Calculated properties

As2Te2S (R-3m) was studied in r2SCAN+rVV10 (remark: without LO-TO splitting), where its highest Γ-point phonon frequency equals 232 cm^-1.

Within r²SCAN, Pt3Ga7 intermetallic (Im-3m) (remark: without LO-TO splitting) is found to have a highest Γ-point phonon frequency of 238 cm^-1.

Within r2SCAN+rVV10, LiAgGa2Te4 (I-4) (remark: without LO-TO splitting) is found to have a highest Γ-point phonon frequency of 330 cm^-1.

Pb6LaO7Br (Cmcm) was studied in r2SCAN+rVV10 (remark: without LO-TO splitting), where its highest Γ-point phonon frequency equals 551 cm^-1.

MoO3 (molybdic anhydride) (P6_3/m) was studied in r²SCAN (remark: without LO-TO splitting), where its highest Γ-point phonon frequency equals 1047 cm^-1. Experimentally, MoO3 (alpha, orthorhombic layered, Pnma) has a highest zone-centre phonon of 992 cm⁻¹ (300 K, micro-Raman).

TlVO2(SO4)·3H2O (P2_1) was studied in r²SCAN (remark: without LO-TO splitting), where its highest Γ-point phonon frequency equals 3673 cm^-1.

LaO(O2) (Cmcm) was studied in r²SCAN (remark: without LO-TO splitting), where its highest Γ-point phonon frequency equals 1229 cm^-1.

Within r²SCAN, Ba2YAlO5 (P21/c) (remark: without LO-TO splitting) is found to have a highest Γ-point phonon frequency of 789 cm^-1.

CaAgP (calcium silver phosphide) (P-62m) was studied in r²SCAN (remark: without LO-TO splitting), where its highest Γ-point phonon frequency equals 269 cm^-1.

CHKN2 (monopotassium cyanamide) (P2_12_12_1) was studied in r2SCAN+rVV10 (remark: without LO-TO splitting), where its highest Γ-point phonon frequency equals 3309 cm^-1.

TiS2 (titanium disulphide) (R-3m) was studied in r2SCAN+rVV10 (remark: without LO-TO splitting), where its highest Γ-point phonon frequency equals 378 cm^-1.

Within r2SCAN+rVV10, In2SnS (indium tin sulfide) (I-42d) (remark: without LO-TO splitting) is found to have a highest Γ-point phonon frequency of 232 cm^-1.

Within r2SCAN+rVV10, RbGeCl3 (rubidium germanium trichloride) (P2_1/m) (remark: has imaginary modes; without LO-TO splitting) is found to have a highest Γ-point phonon frequency of 327 cm^-1.

Within r2SCAN+rVV10, Y4MnSe7 (yttrium manganese selenide) (Cm) (remark: without LO-TO splitting) is found to have a highest Γ-point phonon frequency of 226 cm^-1.

Within r2SCAN+rVV10, TlGdSe2 (thallium gadolinium selenide) (R-3m) (remark: without LO-TO splitting) is found to have a highest Γ-point phonon frequency of 163 cm^-1.

antiperovskite Sr3BiN was studied in r2SCAN+rVV10 (remark: without LO-TO splitting), where its highest Γ-point phonon frequency equals 243 cm^-1.